With DFT (r2SCAN), we obtain for the (001) facet of Ti3Ta2C4 (space group C2/m) (13.0 Å film) a surface energy per unit area of 2.70 J/m².
With DFT (PBEsol), we obtain for Pt4Cu3 (space group I4/mmm) a density of electronic states g(E) within roughly 0.4 eV on either side of the Fermi level of 0.945 states/eV per atom.
Calculations on CrCo2Ge (space group Fm-3m) with BEEF-vdW yield a magnetic moment per atom of 1.00 μ_B/atom.
With vdW-DF3-opt2, we obtain for Hf3NbS8 (space group P-3m1) a density of electronic states g(E) within roughly 0.4 eV on either side of the Fermi level of 0.233 states/eV per atom.
Calculations on a copper-on-cobalt substitution (14-fold site) in Hf2ZrCo3 (space group P4/mmm) (1 in 12) with DFT (r2SCAN) yield a cell length a of 3.185 Å, a lattice constant c of 9.582 Å, a doped-site bond distance d_avg, averaged over the 14 nearest neighbours of 2.955 Å and a relative change in volume per atom of 0.504 %.
With HISS, we obtain for TiRuAl5 (space group P4/mmm) a density of electronic states g(E) within roughly 0.4 eV on either side of the Fermi level of 0.301 states/eV per atom.
With DFT (PBEsol), we obtain for a neutral selenium antisite on the tellurium site (site 1 of 3) in Pb4SeTe3 (space group Pm) (32-atom cell, from the pure elements) an E_f of -0.16 eV.
With HSE03, we obtain for the (11-20) facet of PrAlH6 (space group R-3m) (12.6 Å film) (remark: doubtful: it includes the strain energy of another functional's geometry) a surface energy per unit area of 0.42 J/m².
Calculations on a tin-on-bismuth substitution in NaBiZr2O6 (space group R3) (1 in 4) with hybrid DFT (HSE06) yield a calculated widest gap in the density of states around EF of 1.659 eV, a calculated electronic gap between occupied and empty levels of 1.342 eV, a total spin magnetic moment of the cell of 1 Bohr magnetons and a largest local spin magnetic moment μ_spin of 0.226 Bohr magnetons.
Calculations on the (10-10) facet of Y3Rh2NiIn3 (space group P-62m) (19.3 Å film) with DFT (PBEsol) yield a density of electronic states g(E) within roughly 0.2 eV on either side of the Fermi level of 0.651 states/eV per atom.
With HISS, we obtain for the (110) facet of CoNiCu (space group P4mm) (6.9 Å film) a magnetic moment per atom of 0.95 μ_B/atom.
Calculations on an aluminum-on-copper substitution in L12-ordered Au3Cu (1 in 8) with SCAN+rVV10 yield a density of electronic states g(E) within roughly 0.4 eV on either side of the Fermi level of 0.299 states/eV per atom.
With DFT (LDA), we obtain for a bismuth-on-tin substitution in Cu7Sn (space group Fm-3m) (1 in 4) (remark: doubtful: it includes the strain energy of another functional's geometry) an energy of substitution of 1.38 eV.
Calculations on a neutral missing titanium atom in Zr5TiZn4 (space group P4/mmm) (40-atom cell, from the pure elements) with PET-OMAD-S (machine-learned potential) (remark: doubtful: it relaxed to a cell whose proportions differ from the given one's by over 8%) yield an E_f of 2.01 eV.
With hybrid DFT (HSE06), we obtain for Fe substituting for Si in orthorhombic ZnSiN2 (space group Pna21) (1 in 8) an energy of substitution of 4.97 eV.
Calculations on a neutral indium antisite on the tellurium site in In7Te (space group Fm-3m) (32-atom cell) with DFT (PBEsol) yield a density of electronic states g(E) within roughly 0.4 eV on either side of the Fermi level of 0.438 states/eV per atom.
Calculations on Ca4LaY3Te7S (space group Cm) (far pair) with optB88-vdW yield a density of electronic states g(E) within roughly 0.4 eV on either side of the Fermi level of 0.465 states/eV per atom.
Calculations on a hafnium-on-uranium substitution in UNi4Zn (space group F-43m) (1 in 4) with r²SCAN+SOC yield an energy of substitution of -0.84 eV.
Calculations on an arsenic-on-phosphorus substitution (site 2 of 2) in MgCu2P2O8 (space group P1) (1 in 8) with DFT (PBEsol) yield a cell length a of 4.855 Å, a b-axis lattice constant of 5.338 Å, a lattice constant c of 6.334 Å, a doped-site bond distance d_avg, averaged over the 4 nearest neighbours of 1.706 Å and a relative change in volume per atom of 1.140 %.
With MACE-MPA-0+D3(BJ) (machine-learned potential), we obtain for a neutral missing sodium atom in CsNa2CuO2 (space group I4/mmm) (30-atom cell, from the pure elements) an E_f of 1.63 eV.
With hybrid DFT (HSE06), we obtain for a bromine-on-oxygen substitution (site 2 of 4) in alpha-strontium metatantalate (1 in 24) a total spin magnetic moment of the cell of 1 Bohr magnetons and a largest local spin magnetic moment μ_spin of 0.162 Bohr magnetons.
Calculations on KNaLa2Sn4O12 (space group I4/mmm) with mBJ yield a conduction-band effective mass of 0.27 m₀.
With hybrid DFT (HSE06), we obtain for a rhenium-on-germanium substitution in Ge2N2O (space group Cmc2_1) (12.5% Re) a calculated widest gap in the density of states around EF of 2.079 eV, a calculated electronic gap between occupied and empty levels of 1.752 eV, a total spin magnetic moment of the cell of 1 Bohr magnetons and a largest local spin magnetic moment μ_spin of 0.458 Bohr magnetons.
With PBEsol0, we obtain for KAgZrF6 (space group P312) an elastic constant C13 of 15.61 GPa, an elastic constant C33 of 19.37 GPa, an elastic constant C44 of 10.58 GPa and a Poisson's ratio νH in the Hill approximation of 0.333.
Calculations on the (100) facet of BaCoTe2O8 (space group C2/m) (4.2 Å film) with DFT (PBEsol) yield a largest local spin magnetic moment μ_spin of 0.490 Bohr magnetons.
Calculations on SiGe3S8 (space group I-42m) with HSE06+D3(BJ) (remark: doubtful: it includes the strain energy of another functional's geometry) yield a mixing energy relative to GeS2 and SiS2 in the P42/nmc structure of -0.359 meV atom⁻¹.
In experiments on WSSe (P3m1), the optical gap is 1.9 eV (film, 1 layer, 0 K, photoluminescence). Calculations on a 2D form of WSSe (space group Pnma) (3 layers) with HISS yield a calculated VBM–CBM gap of 1.86 eV.
With PET-OMAD-S (machine-learned potential), we obtain for a neutral helium interstitial defect in BaAu12 (space group C2/m) (26-atom cell, Au-rich) an E_f of 2.14 eV.
With SevenNet-l3i5 (machine-learned potential), we obtain for the (010) surface of Sr2Ni2Sn2N (space group C2/m) (10.4 Å film) a surface energy per unit area of 0.76 J/m².
With DFT (PBEsol), we obtain for the (101) facet of Y2ScRh3 (space group P4/mmm) (9.4 Å film) a surface energy per unit area of 1.88 J/m².
With DFT (PBEsol), we obtain for a cadmium-on-thallium substitution in DyTl3 (space group Pm-3m) (1 in 24) a cell length a of 4.683 Å, a doped-site bond distance d_avg, averaged over the 12 nearest neighbours of 3.283 Å and a relative change in volume per atom of -0.595 %.
With DFT (LDA), we obtain for Y2Ni2Se (space group R-3m) a density of electronic states g(E) within roughly 0.2 eV on either side of the Fermi level of 0.895 states/eV per atom and a largest local spin magnetic moment μ_spin of 0.000 Bohr magnetons.